RbCrSbCl₆ (C2) | r2SCAN+U+rVV10 | m*_DOS (electrons) 7.2 m_0 | conduction-band effective DOS at 300 K 4.9e+20 cm^-3 | separation between the lowest conduction band and the next one of the same spin 0.72 eV | mh* (DOS) 22 m_0 | hole effective density of states (Nv) at 300 K 2.6e+21 cm^-3 | valence-band separation Ev1 − Ev2 within the VBM spin channel 0.70 eV
C11H8Fe2O7S2 (P-1) | r2SCAN+rVV10 | O 2p PDOS per atom integrated over occupied states 4.4 | band center ε_2p − E_VBM of occupied O states -5.73 eV | S 3p PDOS per atom integrated over occupied states 4.2 | band center ε_3p − E_VBM of occupied S states -2.54 eV
Mg2InVN4 (Pmn21) | r²SCAN | mean Bader charge on magnesium atoms 1.70 e | mean Bader charge on indium atoms 1.56 e | mean Bader charge on vanadium atoms 2.00 e | mean Bader charge on nitrogen atoms -1.74 e
CsIrF₆ (R3̄) | r2SCAN shifted to the HSE06 gap | ordinary-ray index of refraction at a wavelength of 589 nm 1.64 | nc(589 nm) 1.59
Ag₂Au₈Bi (C2/m) | r²SCAN | Ag 4d partial density of states at the Fermi level per eV per Ag atom 0.044 | Au 5d partial density of states at the Fermi level per eV per Au atom 0.077 | Bi 6s partial density of states at the Fermi level per eV per Bi atom 0.023 | Bi 6p partial density of states at the Fermi level per eV per Bi atom 0.61
Ni₅SiTe₂ (I4/mmm) | r2SCAN+rVV10 | DOS at EF 0.50 per eV per atom
C₅H₁₀ErNO₈ (P2₁) | r2SCAN+rVV10 | EFG tensor eigenvalue Vzz for N 2.32 ×10²¹ V/m² | electric field gradient asymmetry η at the nitrogen nucleus 0.34 | N quadrupolar coupling magnitude 1.15 MHz | highest ν_NQR(N) 0.959 MHz
Sr₂EuRuO₆ (P2₁/c) | r²SCAN | pressure coefficient of the band gap dE_g/dP 9.2 meV/GPa | calculated volume deformation potential of the band gap aV -1.30 eV | calculated dE_g^dir/d ln V -1.28 eV | normalized volume derivative of the magnetic moment, (V/M)(dM/dV) 0.12 | inverse volume compressibility 141 GPa
Tl₂MnTi₂Se₆ (C2/m) | r2SCAN+rVV10 | hole effective density of states (Nv) at 300 K 2.4e+19 cm^-3 | valence-band separation Ev1 − Ev2 within the VBM spin channel 0.07 eV | magnitude of the VBM offset between spin channels 0.07 eV
Ca3MgZn3 (P21/m) | r²SCAN | ε2 at 0.5 eV excluding the intraband (Drude) term 108 | ε2 at 0.75 eV excluding the intraband (Drude) term 48 | ε2 at 1 eV excluding the intraband (Drude) term 26 | ε2 at 1.25 eV excluding the intraband (Drude) term 19 | ε2 at 1.5 eV excluding the intraband (Drude) term 14 | ε2 at 2 eV excluding the intraband (Drude) term 8.1
Sr₃YCrO₆ (R3̄c) | r2SCAN+U | mean combined spin moment of each Cr atom and the polarization it induces 3 Bohr magnetons
Ruddlesden–Popper SrLa₂Fe₂O₇ (I4/mmm) | r2SCAN+U | La quadrupolar coupling magnitude 80.5 MHz | highest ν_NQR(La) 17.3 MHz | EFG tensor eigenvalue Vzz for Fe 4.50 ×10²¹ V/m² | electric field gradient asymmetry η at the iron nucleus 0.00
Y5AgAl4 (P4/mmm) | r²SCAN | EFG tensor eigenvalue Vzz for Ag -1.45 ×10²¹ V/m² | electric field gradient asymmetry η at the silver nucleus 0.00
Gd4O4Se3 (Amm2) | r²SCAN | calculated bandgap energy 1.56 eV [expt.: Gd4O4Se3 (C2/m): band gap 1.46 eV (powder, diffuse reflectance)]
Mg2TaVO6 (R3) | r2SCAN+U | Ta 5d PDOS per atom integrated over occupied states 2.3 | band center ε_5d − E_VBM of occupied Ta states -5.66 eV | V 3d PDOS per atom integrated over occupied states 3.1 | band center ε_3d − E_VBM of occupied V states -2.25 eV | O 2p PDOS per atom integrated over occupied states 5.1 | band center ε_2p − E_VBM of occupied O states -4.10 eV
Cs₂Rb₃CuSb₂ (R3̄m) | r2SCAN+rVV10 shifted to the HSE06 gap | ordinary-ray index of refraction at a wavelength of 589 nm 3.11 | nc(589 nm) 3.95